Simulation summary

[SevenNet-l3i5 (machine-learned potential)] AlB2-type NbB2 in P6/mmm, under uniaxial strain of +1% in the [0001] direction: cell volume per atom = 9.4 Å³/atom
[PET-MAD-S 1.6 (machine-learned potential)] monoclinic ZrTiPt2Si4 in Pm, +0.75% equibiaxial strain in (010): cell volume per atom = 15.2 Å³/atom
[PET-OMat-S (machine-learned potential)] hcp Cr in P63/mmc: cell volume per atom = 11.9 Å³/atom; vs expt.: Cr (Im-3m): volume 11.99 Å³/atom (diffraction)
[PET-OMat-S (machine-learned potential)] skutterudite NaCo4Sb12: cell volume per atom = 22.7 Å³/atom
[AM05] Sc2Tl in P63/mmc: cell volume per atom = 22.7 Å³/atom
[LDA] rhombohedral AsSbSTe2 in R3m, pressurized to 3 GPa: cell volume per atom = 24.3 Å³/atom
[PBE] Mo12Pt2AgAl in P2/m: cell volume per atom = 15.7 Å³/atom
[r²SCAN] monoclinic Pt4SiGe3 in Pm, +2% equibiaxial strain in (100): cell volume per atom = 16.4 Å³/atom